Simulation summary

kagome Fe₃Sn₂ by r2SCAN+D3 => formation energy 0.04 eV per atom
spinel HgCr₂S₄ by vdW-DF2 => net magnetic moment 0.86 μB per atom [measured: saturation moment per atom = 0.757 μB (spinel, 4 K)]
Fe₂Mo₃O₈ (space group P6₃mc, #186) by r2SCAN+U => spin moment of Fe 3.45 μB, spin moment of Mo 0.01 μB [measured: ordered moment = 4.6 μB (for Fe, 4.2 K, neutron powder diffraction)]
NdFeO₃ perovskite by AM05 (remark: in its own antiferromagnetic order; 4f moments left out) => net magnetic moment 0.00 μB per atom